Ba3SeO6 (R-3, rhombohedral)
functional: r2SCAN meta-GGA
mean atomic volume: 15.8 A^3/atom

VPd2Au (P4/mmm), +1.5% uniaxial strain along [100]
functional: r2SCAN meta-GGA
mean atomic volume: 15.1 A^3/atom

Hf4InC2Se (P-6m2, hexagonal)
functional: DFT (PBEsol)
mean atomic volume: 16.3 A^3/atom

TiRuRhAl intermetallic (P4mm, tetragonal)
functional: OFR2
mean atomic volume: 13.8 A^3/atom

chalcopyrite AgGaSe2 (I-42d, tetragonal)
functional: B3LYP
mean atomic volume: 26.5 A^3/atom
observed: volume = 24.26 Å³/atom (diffraction)

Ba2PtAu (Amm2), at 6 GPa
functional: r2SCAN meta-GGA
mean atomic volume: 28.1 A^3/atom

MoTi3CN (Amm2, orthorhombic)
functional: HISS
mean atomic volume: 12.2 A^3/atom

RhAuNi2Ge2 (P4mm)
functional: MACE-MPA-0 (machine-learned potential)
mean atomic volume: 14.1 A^3/atom